According to BEEF-vdW, CaMgSi in Pnma has a longitudinal sound velocity of 6.81 km/s, a shear wave velocity of 4.27 km/s and a T_Debye of 491 K.

According to revPBE+D3, grossite (CaAl4O7) has a V/N of 12.5 Å^3/atom. Measurements on it find a volume of 12.40 Å³/atom (diffraction).

According to PBE0, Bi2Hg3S2Cl8 in C2/m, monoclinic has a calculated minimum direct band gap of 4.63 eV. When it is measured, the optical gap is 3.26 eV (at an unstated temperature, by optical measurement).

According to r2SCAN+D3, rock salt LiBr in Fm-3m, cubic has a highest Γ-point phonon frequency including LO-TO splitting of 345 cm⁻¹ and an ω_LO(Γ) of 345 cm⁻¹. Experimentally, it has a zone-centre LO phonon of 325 cm⁻¹ (NaCl type, infrared reflectivity oscillator fit).

At the revPBE level, K4Nb6O17 in Pna2_1, orthorhombic (remark: the highest polar mode's) shows a frequency of the q = 0 transverse optical mode of 875 cm⁻¹.

According to HSE06+D3, celestine (SrSO4) in Pnma has a high-frequency relative permittivity of 2.63.

At the r2SCAN+D4 level, TlGaTe2 in I4/mcm, tetragonal shows a V/N of 31.0 Å^3/atom. Measurements on it find a volume of 30.48 Å³/atom (diffraction).

At the G0W0 and the Wannier-Mott model, for the lowest exciton, which may be dark or indirect level, orthorhombic LiGaSe2 (on the r2SCAN structure) (remark: with the binding by the Wannier–Mott model) shows a calculated optical (excitonic) gap of 3.69 eV. Measurements on LiGaSe2 (Pna21) find a band gap of 3.13 eV (295 K, optical transmittance).